At the DFT-PBE level, Rh3Ru7 (P-6m2) (remark: doubtful: it includes the strain energy of another functional's geometry) shows a formation energy of 0.01 eV atom⁻¹.
As measured, SrSi2 (I41/amd) has a formation enthalpy of -120.9 kJ/mol (298 K, Knudsen effusion mass spectrometry and weight loss). At the PBE+D4 level, β-strontium disilicide (remark: doubtful: it includes the strain energy of another functional's geometry) shows a formation energy of -0.36 eV atom⁻¹.